DFT results

r2SCAN predicts that a neutral phosphorus vacancy defect (site 1 of 2) in Sr8AuP5 (I-4, No. 82) (cell size N_atoms = 28) has an average displacement of first-nearest-neighbor atoms away from the defect site of 0.104 Å and a largest displacement magnitude among host-lattice atoms of 0.153 Å.
DD-r²SCANH gives Ca substituting for Sr in tetragonal SrTiO3 (I4/mcm) (1 in 8) a calculated largest spacing between adjacent energy levels near the Fermi level of 3.945 eV and a calculated ε(lowest unoccupied) − ε(highest occupied) of 3.945 eV. In the lab, undoped SrTiO3 (perovskite, I4/mcm) shows a band gap of 3.26 eV (single crystal, 3 K, optical absorption).
PET-OMat-S (machine-learned potential) gives a phosphorus substitutional on selenium in BeAg2GeSe4 (I-4, No. 82) (1 out of 16) a substitution energy E_sub of 1.0 eV.
r²SCAN+SOC gives a neutral Mg vacancy (site 2 of 2) in Mg3La4 (Cmmm) (28-atom cell, Mg-rich) (remark: doubtful: it includes the strain energy of another functional's geometry) a formation energy of 1.0 eV.
HSE06 gives a titanium substitutional on tantalum (next to 7 Al, 5 Cu, 1 Ta and 3 W) in Ta3WCu4Al4 (Cm, No. 8) (1 out of 9) a substitution energy E_sub of 0.1 eV.
HISS predicts that Fe2PtPd (P4/mmm, No. 123) (remark: doubtful: the run may have ended in a false, metastable or unconverged electronic or spin state) has an average DOS within approximately ±0.2 eV of the Fermi level of 0.331 states/eV per atom, a spin polarisation of the electronic states near the Fermi level of -41.75 % and a maximum site-projected spin moment of 3.481 μ_B.
N12 gives neutral hydrogen at an interstitial site in ScV2AlO6 (R3, No. 146) (supercell size: 40 atoms, reference: pure elements) (remark: doubtful: it includes the strain energy of another functional's geometry) a formation energy of 1.1 eV.
vdW-DF3-opt2 gives the (11-20) face of Rb2LiCoCl6 (P-3m1, No. 164) (film thickness 6.8 Å) an ionization potential of 6.0 eV.
r2SCAN predicts that a neutral oxygen vacancy defect (site 3 of 4) in BaLaNiBiO6 (Cm, No. 8) (cell size N_atoms = 30) has a largest displacement magnitude among host-lattice atoms of 0.456 Å.
PBEsol gives a platinum substitutional on iron in Nb2FeB2 (P4/mbm, No. 127) (1 out of 6) a lattice parameter a of 5.844 Å, a c of 3.294 Å, an average bond length at the dopant site (4 nearest neighbors) of 2.394 Å and a per-atom volume change ΔV/V0 of 1.451 %.
r2SCAN gives SrCuCrAs2 (I-4m2) a cell volume per atom of 21 Å^3/atom.
PBEsol predicts that Ga5Sb3Se3 (Pmm2) has a bulk modulus B0 of 34 GPa.
HSE06 gives ordered Rb0.5Li0.5HCl2 (I222, No. 23) (remark: doubtful) a reciprocal of the direction-averaged inverse hole effective mass of 1.938 m0.
r²SCAN+rVV10 gives Hf2As (P31m, No. 157) an average DOS within approximately ±0.4 eV of the Fermi level of 0.682 states/eV per atom.
PBEsol gives AlSnS2 (I4/mcm) a cell volume per atom of 23 Å^3/atom.
optB88-vdW gives a sheet of ordered W0.5Mo0.5S2 (Cmm2, No. 35) (4-layer slab) a calculated VBM–CBM gap of 1.1 eV. In the lab, W0.5Mo0.5S2 (alloy, P63/mmc) shows a band gap of 2.2 eV (1 layer, 300 K, scanning tunnelling spectroscopy).
vdW-DF gives a neutral indium vacancy defect in ordered YIn0.5Al0.5N2 (Pm, No. 6) (cell size N_atoms = 32) a calculated largest spacing between adjacent energy levels near the Fermi level of 0.943 eV and a calculated ε(lowest unoccupied) − ε(highest occupied) of 0.221 eV.
LDA gives Al2TeSe4 (I4/m, No. 87) a formation energy of -0.6 eV atom⁻¹.
r2SCAN gives the (100) surface of Zn2Sn2GeO8 (C2/m) (5.2 Å film) (remark: doubtful: it includes the strain energy of another functional's geometry) a surface energy of 0.4 J m⁻².
HSE06 predicts that neutral niobium on the titanium site (site 2 of 2) in Ti2HfNb2C5 (R3m, No. 160) (cell size N_atoms = 40) has an average DOS within approximately ±0.4 eV of the Fermi level of 0.216 states/eV per atom.
PET-OMAD-S (machine-learned potential) predicts that a neutral In vacancy in BaAg2InSe4 (I-42m) (32-atom cell, from the pure elements) has a formation energy of 3.5 eV.
r2SCAN predicts that the (110) face of Pt2Pd (I4/mmm, No. 139) (film thickness 7.8 Å) has a vacuum work function of 5.5 eV.
r²SCAN+SOC predicts that P substituting for N in Hf6NO (R-3) (1 in 4) has an average DOS within approximately ±0.4 eV of the Fermi level of 0.456 states/eV per atom.
PBEsol predicts that an yttrium substitutional on lanthanum (next to 4 Ag, 6 La and 4 Zn) in La4AgZn3 (P4/mmm, No. 123) (1 out of 16) has an average DOS within approximately ±0.4 eV of the Fermi level of 0.954 states/eV per atom.
r²SCAN+rVV10 predicts that the (10-10) surface of MgCu5 (R32) (3.9 Å film) has an average DOS within approximately ±0.2 eV of the Fermi level of 0.367 states/eV per atom.
optB88-vdW gives HfNi2Si2 (I4/mmm, No. 139) an average DOS within approximately ±0.4 eV of the Fermi level of 0.552 states/eV per atom.
vdW-DF3-opt2 gives an arsenic substitutional on tellurium (site 2 of 2) in Ge7S3Se2Te2 (P1, No. 1) (1 out of 4) (remark: doubtful: it includes the strain energy of another functional's geometry) a substitution energy E_sub of 0.4 eV.
AM05 predicts that the (100) face of ScGeTe (P4/nmm, No. 129) (film thickness 5.7 Å) has a vacuum work function of 4.0 eV.
PBEsol gives Cs2IrClBr5 (I4mm) a formation energy of -1.2 eV atom⁻¹.
r2SCAN gives the (11-20) face of Nb2CP (P63/mmc, No. 194) (film thickness 4.9 Å) a vacuum work function of 4.3 eV.
r2SCAN predicts that the (10-10) surface of Y2MnGa3 (P63/mmc) (14.3 Å film) has a vacuum work function of 3.0 eV.
MACE-MPA-0 (machine-learned potential) gives ordered ZrSe0.75Te1.25 (Pm, No. 6) (remark: doubtful: it includes the strain energy of another functional's geometry) a formation energy of -1.1 eV atom⁻¹.